Calculated properties

Li7Mn4CoO12 (C2, no. 5), ε_biax = -1% in the (001) plane / GGA-PBEsol (remark: not the ground state) / net magnetization: 0.6 Bohr magnetons per atom
CoPd (P-6m2), +1.5% uniaxial strain along [0001], other dimensions held / GGA-PBEsol / net magnetization: 1.1 Bohr magnetons per atom; vs measured: unstrained CoPd (alloy, Fm-3m): saturation moment per atom 1.165 μB (magnetic induction)
TiVO4 (P21/m), -1% uniaxial strain along [010] / GGA-PBEsol / net magnetization: 0.2 Bohr magnetons per atom
HfTi2TaO8 (Imm2), on the lattice of HfTi2VO8 / r2SCAN meta-GGA / net magnetization: 0.1 Bohr magnetons per atom
LiMn2Te4 (Fd-3m, no. 227) / DFT-LDA / net magnetization: 1.0 Bohr magnetons per atom
vanadium dioxide(R), ε_biax = +1.6% in the (001) plane / WC / net magnetization: 0.3 Bohr magnetons per atom
ZnFeGaO4 (Imma, no. 74) / r2SCAN meta-GGA / net magnetization: 0.0 Bohr magnetons per atom
MoReTe4 (P-6m2) / GGA-PBE / net magnetization: 0.1 Bohr magnetons per atom
MnFeC2O6 (R-3, no. 148), ε_biax = -1.5% in the (0001) plane / GGA-PBE / net magnetization: 0.1 Bohr magnetons per atom
MnZnOS (P3m1, no. 156) / LDA+U / net magnetization: 1.2 Bohr magnetons per atom
Cu2Sc3GaO8 (R-3m, no. 166) / HSE06 hybrid DFT / net magnetization: 0.1 Bohr magnetons per atom
Sn2VSe6, two-dimensional (2D) nanosheet, biaxially strained in plane by +3% / GGA-PBEsol / net magnetization: 0.1 Bohr magnetons per atom
KCoSiO4 (Cc, no. 9) / PBE+U / net magnetization: 0.0 Bohr magnetons per atom
B20 manganese monosilicide / DFT-LDA / net magnetization: 0.5 Bohr magnetons per atom; vs measured: saturation moment per atom 0.2 μB (cubic B20, single crystal, SQUID magnetometry)
PdNi (R-3m) / GGA-PBE / net magnetization: 0.5 Bohr magnetons per atom
L12 Fe3Pt / LAK / net magnetization: 2.4 Bohr magnetons per atom; vs measured: Fe0.75Pt0.25 (alloy, Fm-3m): saturation moment per atom 2.27 μB (experiment)
Zr3Co3Ge2Si (P-62m, no. 189) / GGA-PBEsol (remark: doubtful) / net magnetization: 0.1 Bohr magnetons per atom
VZr7N8 (P-3m1, no. 164) / GGA-PBEsol / net magnetization: 0.1 Bohr magnetons per atom
VCr2AlO6 (R3, no. 146), ε_biax = +1% in the (0001) plane / PW91 (remark: not the ground state) / net magnetization: 0.8 Bohr magnetons per atom
vanadium disulfide, two-dimensional (2D) nanosheet, uniaxial strain of +3% in the sheet plane, transverse to the shortest primitive vector / RPBE / net magnetization: 0.3 Bohr magnetons per atom
CaMnSi (P4/nmm, no. 129) / DFT-LDA / net magnetization: 0.6 Bohr magnetons per atom
CaNi2As2O8 (R-3, no. 148) / PBE+U / net magnetization: 0.0 Bohr magnetons per atom
triiron tetraselenide (C2/m, no. 12), +1.6% biaxial strain parallel to (010), zero out-of-plane strain / GGA-PBEsol / net magnetization: 0.6 Bohr magnetons per atom; vs measured: unstrained Fe3Se4 (ordered NiAs type, C2/m): saturation moment per atom 0.0986 μB
HgV2P4O14 (P-1, no. 2), ε_biax = -1% in the (010) plane / AM05 / net magnetization: 0.1 Bohr magnetons per atom